Simulation summary

crystal	symmetry	case	functional	remark	result	experimental value
RuIr3	Pmmm	-	DFT-r2SCAN	-	electron-phonon coupling constant λ 0.478; electrons' mean free path at 300 K 7.124 nm	-
Ta2NbB4	Immm	on the lattice of Ta2VB4	DFT-PBEsol	-	electron-phonon coupling constant λ 0.295; electrons' mean free path at 300 K 15.19 nm	-
Al3 Co1 Cu1 Ni1	#156	ε_biax = -1.6% in the (11-20) plane	DFT-r2SCAN	-	electron-phonon coupling constant λ 0.198; electrons' mean free path at 300 K 20.51 nm	-
ordered V3W0.5Mo0.5	#38	-	DFT-r2SCAN	-	electron-phonon coupling constant λ 0.783; electrons' mean free path at 300 K 2.990 nm	-
Al4 N2 P1 Sb1	#6	under uniaxial strain of +0.5% in the [001] direction	DFT-r2SCAN	doubtful	electron-phonon coupling constant λ 1.187; electrons' mean free path at 300 K 9.230 nm	-
Ca2SiAl	Cmcm	-	DFT-r2SCAN	-	electron-phonon coupling constant λ 0.592; electrons' mean free path at 300 K 4.155 nm	-
Ti2WAl	Fm-3m	-	DFT-r2SCAN	-	electron-phonon coupling constant λ 0.429; electrons' mean free path at 300 K 4.054 nm	-
Sn1 V6 W1	#200	in the V6WGe lattice	DFT-r2SCAN	-	electron-phonon coupling constant λ 0.403; electrons' mean free path at 300 K 3.082 nm	-
VRh2Ag	Ama2	-	DFT-PBEsol	doubtful	electron-phonon coupling constant λ 0.169; electrons' mean free path at 300 K 7.289 nm	-
Al2 Cu1 Pd1	#225	-	DFT-PBEsol	-	electron-phonon coupling constant λ 0.342; electrons' mean free path at 300 K 16.13 nm	-
Ir2 Ru1	#63	-	DFT-PBEsol	-	electron-phonon coupling constant λ 0.534; electrons' mean free path at 300 K 5.448 nm	-
Ta1 W1	#227	-	DFT-PBEsol	doubtful: two programs disagree under PBEsol	electron-phonon coupling constant λ 0.368	-
rocksalt zirconium mononitride	-	ε_biax = +0.8% in the (110) plane	DFT-r2SCAN	-	electron-phonon coupling constant λ 0.863; electrons' mean free path at 300 K 4.574 nm	unstrained ZrN (Fm-3m): electron–phonon coupling constant = 0.6266 (by McMillan's formula)
Mo3 Nb1 Ta2	#38	-	DFT-r2SCAN	-	electron-phonon coupling constant λ 0.337; electrons' mean free path at 300 K 11.61 nm	-
C1 N1 Ti2	#58	-	DFT-r2SCAN	-	electron-phonon coupling constant λ 0.931; electrons' mean free path at 300 K 2.759 nm	-
TaMoIr2	Pmmm	-	DFT-r2SCAN	-	electron-phonon coupling constant λ 0.579; electrons' mean free path at 300 K 7.222 nm	-